Compound	Symmetry	Case	Functional	Remark	Result	measured
TaInS2	P-6m2	+2.4% uniaxial strain along [0001]	DFT-PBEsol	-	phonon-limited electrical resistivity ρc at room temperature 44.98 uOhm cm; electron mean free path at room temperature 6.941 nm	-
ZrTaTi2	Fm-3m	-	DFT (LDA)	-	ΔHf 0.09 eV/atom	-
Ba2ZrTiO6	Fm-3m	-	MACE-MPA-0 (machine-learned potential)	-	ΔHf -3.30 eV/atom	-
Sr2CuO3	Immm	-2% biaxial strain in the (010) plane	hybrid DFT (HSE06)	without LO-TO splitting	highest-frequency Γ mode without LO–TO splitting 527 1/cm	-
Rh2PtCuAl4	C222	-	DFT (r2SCAN)	-	λ 0.208; electron mean free path at room temperature 14.94 nm	-
InAl3P2Sb2	Cm	+1% biaxial strain in the (001) plane	DFT-PBEsol	-	softest optical mode frequency at q = 0 (negative if unstable) 51.02 1/cm	-
monoclinic Ga2S3	Cc	-	SevenNet-0 (machine-learned potential)	-	V/N 22.6 Å³ per atom	volume 21.34 Å³/atom (294 K, diffraction)
L12 MnPt3	Pm-3m	+2% biaxial strain in the (111) plane	HSE12s	-	V/N 15.5 Å³ per atom	unstrained MnPt3 (Pm-3m): volume 14.80 Å³/atom (diffraction)